Computed values

When tetragonal CuCdAlTe3 (I-42d) is calculated with r2SCAN, the mean atomic volume is 29.8 Å3/atom. We ran r2SCAN on hexagonal Y5Sb3(11-22) (P6_3/mcm) and found that its surface energy σ is 0.94 J/m2. We ran r2SCAN, against HSE06's band edges on interstitial V in Y2MoO6 (C2/c) and found that its energy separation between the deepest defect level and the nearest band edge is 1.43 eV. We ran r2SCAN on tetragonal CuZn2GaS4 (I-42m) and found that its r2SCAN electronic dielectric constant is 6.29. When Zn3In2F8 (R-3m) is calculated with r2SCAN, the density ρ is 4.15 g/cm3, the E_hull (compound itself excluded from the hull) is 47 meV per atom and the E_coh is 3.57 eV per atom. We ran r2SCAN on rhombohedral Pr2N (R-3m) (remark: 4f levels left out) and found that its theoretical VBM–CBM gap is 0.00 eV. We ran RPBE on orthorhombic Sm2Cu2Tl (Cmmm) (remark: +0.95 eV on another face) and found that its DFT-RPBE adsorption energy of atomic hydrogen minus that of OH is 1.35 eV. Experiment gives CaTiO3 (orthorhombic, Pnma) a density of 4.1 g/cm³. When rhombohedral CaTiO3 (R-3) is calculated with r2SCAN+rVV10, the density ρ is 3.76 g/cm3, the E_hull (compound itself excluded from the hull) is 60 meV per atom and the E_coh is 6.59 eV per atom. When monoclinic FeAs3O9 (Cc) is calculated with r2SCAN+U, the formation energy from the elements is -1.40 eV per atom. We ran r2SCAN on tetragonal Sc4S5(001) (I4/m) and found that its E_vac − EF is 3.40 eV. We ran r2SCAN on ZrNbO4F (Cc) and found that its mean atomic volume is 12.9 Å3/atom. We ran G₀W₀@HSE06 on inverse spinel Zn2SnO4 (Imma) (start: HSE06) and found that its lowest direct QP gap from one-shot GW starting from HSE06 is 3.77 eV and its minimum direct gap minus fundamental gap (G0W0 on HSE06) is 0.04 eV. We ran RPBE on the (11-20) surface of La6CoPd2 (P-62m) and found that its adsorption energy of atomic hydrogen at the GGA-RPBE level is -0.67 eV. We ran RPBE on rhombohedral Mo3S4(10-11) (R-3) and found that its adsorption energy of atomic oxygen at the GGA-RPBE level is 0.47 eV, its adsorption energy of atomic carbon at the GGA-RPBE level is 3.90 eV and its ΔE_C* − ΔE_O* (RPBE) is 3.432 eV. We ran r2SCAN on trigonal Zr6O(10-11) (P-31m) and found that its surface energy σ is 2.00 J/m2. We ran r2SCAN on rhombohedral Hg3Al2Se6 (R3) and found that its net magnetic moment μ is 0.00 μB/atom. When rhombohedral Fe6CoSi (R3m) is calculated with r2SCAN+rVV10, the G-modulus is 87 GPa and the modulus of elasticity is 226 GPa. We ran r2SCAN+rVV10, without spin-orbit coupling, over all directions on AgCd2AlTe4 (I-42m) and found that its electron band mass is 0.13 m0. When BaGa2SiSe6 (alloy, R3) is measured, the band gap is 2.88 eV. We ran DD-RSH-CAM with spin-orbit coupling on triclinic BaGa2SiSe6 (P1) and found that its theoretical VBM–CBM gap is 3.51 eV. When cubic PdPt7 (Fm-3m) is calculated with r2SCAN (remark: the magnetic order is undecided), the maximum local magnetic moment is 0.23 μB, the μ0M is 0.15 T and the E(lowest non-FM order) − E(FM) is 0.0 meV per magnetic atom. We ran r2SCAN+rVV10 on rhombohedral ordered PbTe0.5Se0.5(21-34) (R-3m) and found that its surface energy σ is 0.42 J/m2. We ran r2SCAN on neutral V_Al in aluminate sodalite Ca4Al6O12Te (under aluminum-rich conditions) and found that its defect formation energy is 12.91 eV. We ran r2SCAN+rVV10 on orthorhombic Ti7Bi (Cmmm) (ISPIN = 1) and found that its density ρ is 6.32 g/cm3, its E_coh is 4.62 eV per atom and its Fermi-level density of states is 1.676 per eV per atom. When tetragonal V2SiO5 (I4_1/amd) is calculated with HSE06, the theoretical minimum direct band gap is 3.09 eV, the density ρ is 3.91 g/cm3 and the E_hull (compound itself excluded from the hull) is -15 meV per atom.